First-principles data

tetrataenite (NiFe), optimized from a Cmmm geometry by r2SCAN meta-GGA => D(E) averaged from about 0.2 eV below to about 0.2 eV above EF 0.572 states/eV per atom, spin polarization P close to the Fermi level -51.35 %, largest atomic spin magnetic moment 3.032 μ_B [experiment: Fe0.5Ni0.5 (alloy, Fm-3m): ordered moment = 2.6 μB (for Fe, neutron diffraction and magnetometry)]
SnF4 (space group I4/mmm) by PBE+D3(BJ) => cell parameter a 4.141 Å, c lattice constant 8.052 Å, density 4.684 g/cm^3, average distance from each atom to its closest neighbor 1.974 Å [experiment: a = 4.05, c = 7.93 Å (tetragonal), density = 4.78 g/cm³ (292 K)]
Ga4Se3S (space group P3m1) by HSEsol => theoretical smallest direct gap 1.679 eV
FePtNi2 (space group Pmma), +3% biaxial strain in the (100) plane, other dimensions held by GGA-PBEsol => D(E) averaged from about 0.2 eV below to about 0.2 eV above EF 0.816 states/eV per atom, spin polarization P close to the Fermi level -56.64 %, largest atomic spin magnetic moment 3.048 μ_B, strain energy 32.53 meV per atom, avg. in-plane stress (+ = tension) 13.71 GPa
zinc-blende InBi by r2SCAN meta-GGA (remark: doubtful) => D(E) averaged from about 0.2 eV below to about 0.2 eV above EF 0.042 states/eV per atom
CaMgS2 (space group P4/mmm) by HSE06 hybrid DFT => theoretical band-gap energy 3.11 eV
Be3CaO4 (space group I-42m) by r2SCAN+rVV10 (remark: doubtful) => hole conductivity effective mass (directional harmonic mean) 4.535 mₑ
Sc2Ti2O7 (space group C2/m), ε_[100] = +1.5%, uniaxial by rigid-ion Morse (force field) => strain energy 1.151 meV per atom, axial stress under uniaxial loading (tensile positive) 1.832 GPa
3C-SiC (space group F-43m), -1% biaxial strain in the (111) plane by PET-OMat-S (machine-learned potential) => lowest optical phonon frequency at Γ (imaginary shown as negative) 787.3 cm-1
HfV2C3 (space group C2/m) by GGA-PBE => D(E) averaged from about 0.4 eV below to about 0.4 eV above EF 0.469 states/eV per atom
Co2Ni5 (space group Immm), ε_[100] = +1%, uniaxial by GGA-PBEsol => cell parameter a 2.465 Å, unit-cell parameter b 3.446 Å, c lattice constant 17.15 Å, density 9.377 g/cm^3, average distance from each atom to its closest neighbor 2.438 Å, min. Ni–1NN distance 2.429 Å
GeSi3O8 (space group C2/m), (100)-plane biaxial strain: +2%, cell clamped out of plane by GGA-PBE => ε∞ (isotropic average) 3.774, zero-frequency electronic refractive index (directional average) 1.943
Co4OF6 (space group Ccce) by r2SCAN meta-GGA => net magnetization 0.00 μB per atom
Ga2SbB3N6 (space group P3m1) by GGA-PBE => D(E) averaged from about 0.4 eV below to about 0.4 eV above EF 0.140 states/eV per atom
CoNi2Si6 (space group Immm) by optB86b-vdW => D(E) averaged from about 0.2 eV below to about 0.2 eV above EF 0.151 states/eV per atom
BaCu2O2 (space group I41/amd) by PW91 => me* 0.36 mₑ
TaP (space group P-6m2) by GGA-PBE (remark: without LO-TO splitting) => highest Γ-point phonon frequency 359 cm-1 [experiment: TaP (non-centrosymmetric body-centred tetragonal (NbAs type), I41md): highest zone-centre phonon = 410.9 cm⁻¹ (single crystal, 300 K, polarized micro-Raman)]
betaII-Li3VO4 by PBE+U => ΔHf -2.52 eV/atom
LuMn2Sb2 (space group P-3m1) by r2SCAN meta-GGA => D(E) averaged from about 0.2 eV below to about 0.2 eV above EF 0.499 states/eV per atom, largest atomic spin magnetic moment 3.866 μ_B
tetragonal GeS2 (space group I-42d), (110)-plane biaxial strain: -1.5% by DFT-LDA => me* 0.63 mₑ
SrCaHf2O6 (space group P4/mmm) by SevenNet-0+D3(BJ) (machine-learned potential) => average volume per atom 13.8 Å^3/atom
Al5InSb4As2 (space group Cm) by GGA-PBEsol => hole conductivity effective mass (directional harmonic mean) 0.176 mₑ
Ta4Al3C6 (space group P63/mmc) by GGA-PBEsol => average volume per atom 11.0 Å^3/atom
In2GaAlO6 (space group R3) by PW91 => hole conductivity effective mass (directional harmonic mean) 1.927 mₑ